r²SCAN predicts that a neutral silicon-site vacancy in TiWSi (Pnma) (24-atom cell) has an average outward breathing displacement of the defect's nearest neighbours of -0.035 Å and a maximum displacement of a host atom from its unrelaxed position of 0.101 Å. r²SCANh gives Cd₄Hg₂MgZnTe₈ (P1) (remark: doubtful: it includes the strain energy of another functional's geometry) a ΔE_mix vs. Cm Cd₂HgZnTe₄ and Cm Cd₂HgMgTe₄ of 0.510 meV per atom. r²SCAN+SOC gives a neutral arsenic-site vacancy (site 2 of 4) in In₄GaAs₄Sb (Cm) (30-atom cell, from the pure elements) (remark: doubtful: it includes the strain energy of another functional's geometry) a formation enthalpy of 2.73 eV. DFT-LDA predicts that In₃SbTe₆ (Pm) has a density of states N(E) averaged over approximately EF ± 0.4 eV of 0.342 states/eV per atom and a ΔE_mix vs. R3̄m In₂Te₃ and R3̄m Sb₂Te₃ of -0.336 meV per atom. r²SCAN predicts that an atomically thin sheet of NbSn₂S₆ (P3̄1m) (1 layer) (remark: doubtful: it includes the strain energy of another functional's geometry) has an E_f of -0.67 eV/atom. r²SCAN gives a neutral magnesium-site vacancy in MgVGaO₄ (Imma) (28-atom cell) an average outward breathing displacement of the defect's nearest neighbours of 0.126 Å and a maximum displacement of a host atom from its unrelaxed position of 0.155 Å. HSE predicts that a neutral gallium antisite on the aluminum site in Ga₃AlNP₃ (P3m1) (32-atom cell, from the pure elements) (remark: doubtful: it includes the strain energy of another functional's geometry) has a formation enthalpy of 0.46 eV. HSE gives a neutral aluminum-site vacancy in YCu₃Al₂ (P6/mmm) (54-atom cell, from the pure elements) (remark: doubtful: it includes the strain energy of another functional's geometry) a formation enthalpy of 1.70 eV. GGA-PBEsol gives AuAg₂Sn (I4̄m2) a density of states N(E) averaged over approximately EF ± 0.4 eV of 0.255 states/eV per atom. BEEF-vdW predicts that Ba₂LaRuO₆ (R3̄) (remark: not the ground state) has a maximum local spin moment of 2.007 μ_B. Experimentally, Ba2LaRuO6 (P-1) has an ordered moment of 1.96 μB (powder, for Ru, neutron diffraction). GGA-PBEsol gives Mn₅FeCo₄ (110) (P4/mmm) (5.9 Å film) (remark: doubtful) a magnetic moment of 1.74 μB per atom. rev-vdW-DF2 gives an atomically thin sheet of HfPtS₄ (C2/m) (2 layers) a conduction band minimum below the vacuum level of 5.19 eV.